Crystal & Space group & Case & Functional & Result & experiment \\
\hline
BaFe3Ni6P5 & P63/mmc & - & DFT-PBE & average volume per atom 13.2 Å³ per atom & - \\
CSi7 & R3 & -0.8% biaxial strain in the (0001) plane & DFT-PBEsol & electronic DOS in a window of about ±0.2 eV centered on the Fermi energy 0.147 states/eV per atom; strain energy Es 1.364 meV per atom; direction-averaged in-plane stress σip (positive for tension) -1.746 GPa & - \\
InGaAlSb3 & Cm & - & DFT-PBEsol & bulk modulus K 49 GPa & - \\
aktashite (Cu6Hg3As4S12) & - & -1.5% uniaxial strain along [0001] & DFT-PBEsol & softest optical mode frequency at q = 0 (negative if unstable) 37.26 cm⁻¹ & - \\
rhombohedral AgBiSe2 & R-3m & +1.6% biaxial strain in the (10-10) plane & PET-OMat-S (machine-learned potential) & average volume per atom 25.6 Å³ per atom & unstrained AgBiSe2 (R-3m): volume 24.77 Å³/atom (diffraction) \\
NbTi3Si4 & Pmmm & -2.4% biaxial strain in the (001) plane & DFT-PBE & electronic DOS in a window of about ±0.2 eV centered on the Fermi energy 0.506 states/eV per atom & - \\
La4Y2O9 & C2/m & - & DFT-PBE & average volume per atom 15.7 Å³ per atom & - \\
ordered NbAs0.25P0.75 & C2 & +3% shear strain between [001] and [010] & DFT-r2SCAN & strain energy Es 4.778 meV per atom; σ_shear 3.180 GPa & - \\
HfSSe & P3m1 & - & rVV10 & average volume per atom 24.2 Å³ per atom & - \\
In3GaSe3S & P3m1 & +1.5% biaxial strain in the (0001) plane & r²SCAN+rVV10 & average electron effective mass 0.11 mₑ & - \\
tungsten disulfide & P63/mmc & +1% uniaxial strain along [11-20] & PET-OMAD-S+D3(BJ) (machine-learned potential) & average volume per atom 16.6 Å³ per atom & unstrained WS2 (P63/mmc): volume 17.68 Å³/atom (diffraction) \\
LiFeZr2O6 & Pmm2 & at 8 GPa & DFT (LDA) & electronic DOS in a window of about ±0.2 eV centered on the Fermi energy 0.168 states/eV per atom; degree of spin polarisation around EF -56.98 %; maximum spin magnetic moment on a single atom 3.901 μ_B & - \\